Computed values

According to PET-MAD-S 1.6 (machine-learned potential), TaWMo2Ge4Si4 (Imm2) has a V/N of 14 Å³/atom.
At the r2SCAN meta-GGA level, In substituting for Al in hcp Al (P63/mmc) (2.08% In) (remark: doubtful: the k-mesh, or the interpolation on it, may be too coarse) shows an a-axis length of 2.825 Å, a lattice parameter c of 4.674 Å, an avg. dopant–NN distance (12 neighbors) of 2.903 Å and a relative variation of the volume per atom of 0.993 %.
According to PBE+D3(BJ), neutral Vac_Pt in PtAs2 (P-3m1) (27-atom cell, As-rich) has a defect formation energy of 1.1 eV.
At the PBE+D3(BJ) level, a nanosheet of ordered Sb2Se0.5Te2.5 (P2/m) (2 layers) shows a cleavage energy Ecl of 0.4 J/m².
At the HSE06@PBE level, Hf3Si3N8 (R3) shows a theoretical largest gap near EF of 4.099 eV and a theoretical HOMO-LUMO gap of 4.099 eV.
At the MACE-MPA-0 (machine-learned potential) level, 2H-CoAgO2 shows a V/N of 12 Å³/atom.
According to r2SCAN meta-GGA, Cr2ThSi2 (I4/mmm) has a DOS within ~0.4 eV of EF of 0.429 states/eV per atom and a highest spin magnetic moment among all atomic sites of 2.734 Bohr magnetons. In experiments on Cr2ThSi2 (I4/mmm), the ordered moment is 1.2 μB (for Cr, give or take 0.15, at 1.5 K, by neutron diffraction, on a powder).
At the DFT-LDA level, N_B in AlB2-type YB2 (under -1% of biaxial strain in the (0001) plane, 1 in 16) shows a DOS within ~0.4 eV of EF of 0.308 states/eV per atom.
At the B3LYP level, the (10-10) BaNaP surface (P-62m) (13.6 Å film) shows a conduction band minimum below the vacuum level of 1.3 eV.
According to GGA-PBE, the (10-10) 2H-GaAs surface (13.7 Å film) has a theoretical smallest direct gap of 0.839 eV. Measurements on bulk GaAs (F-43m) find a band gap of 1.43 eV (bulk).
According to HSE06 hybrid DFT, the (0 1 0) Zn2CdMg2Te5 surface (Imm2) (8.9 Å film) has a conduction band minimum below the vacuum level of 3.2 eV.
According to PET-OMat-S (machine-learned potential), neutral B_i in Ir2ThSi2 (P4/nmm) (30-atom cell, from the pure elements) has a defect formation energy of 1.8 eV.
At the SCAN level, Al2IrFe (Fm-3m) (remark: doubtful) shows a DOS within ~0.4 eV of EF of 0.457 states/eV per atom and a DOS spin polarization near EF of -12.82 %.
According to DFT-LDA, the (1 0 0) NiPdB surface (Pmn21) (7.7 Å film) (remark: doubtful: it includes the strain energy of another functional's geometry) has an E_surf of 2.5 J/m².
At the DFT-LDA level, the (10-10) hexagonal ZnS surface (6.7 Å film) shows an ionization potential (IP) of 6.3 eV. In experiments on ZnS (phase not stated), the ionisation energy is 7.5 eV (photothreshold).
At the GGA-PBE level, a nanosheet of ReLi2Cl6 shows a highest spin magnetic moment among all atomic sites of 2.216 Bohr magnetons.
According to GGA-PBEsol, C_N (site 4 of 4) in Al3Ga4N4P3 (Cm) (25% C) has an a-axis length of 11.51 Å, a length of lattice vector b of 3.295 Å, a lattice parameter c of 10.74 Å, an avg. dopant–NN distance (4 neighbors) of 1.970 Å and a relative variation of the volume per atom of 0.726 %.
According to SevenNet-0 (machine-learned potential), Sn_Sb in ordered In0.5Al0.5Sb (I-42d) (1 in 16) has a substitution energy of 0.5 eV.
According to DFT-LDA, the (010) surface of PbSO3 (P21/m) (10.6 Å film) has an ionization potential (IP) of 6.4 eV.
At the DFT-LDA level, 3C-SiC (F-43m) shows a V/N of 10 Å³/atom. Experimentally, it has a volume of 10.35 Å³/atom (diffraction).
At the MS2 level, the (1 1 0) rock salt LiCl surface (Fm-3m) (5.4 Å film) (remark: doubtful: it includes the strain energy of another functional's geometry) shows an E_surf of 0.4 J/m².
At the rev-vdW-DF2 level, fcc Ni shows a DOS within ~0.4 eV of EF of 1.552 states/eV per atom, a DOS spin polarization near EF of -61.59 % and a highest spin magnetic moment among all atomic sites of 0.598 Bohr magnetons. In the lab, it shows an ordered moment of 0.62 μB (for Ni, neutron scattering).
According to HSE06 hybrid DFT, the (1 0 0) matlockite-type BaHCl surface (6.6 Å film) has an ionization potential (IP) of 5.3 eV.
At the PET-OMat-S (machine-learned potential) level, mitrofanovite Pt3Te4 (R-3m) shows a V/N of 25 Å³/atom. Measurements on Pt3Te4 (R-3m) find a volume of 23.21 Å³/atom (diffraction).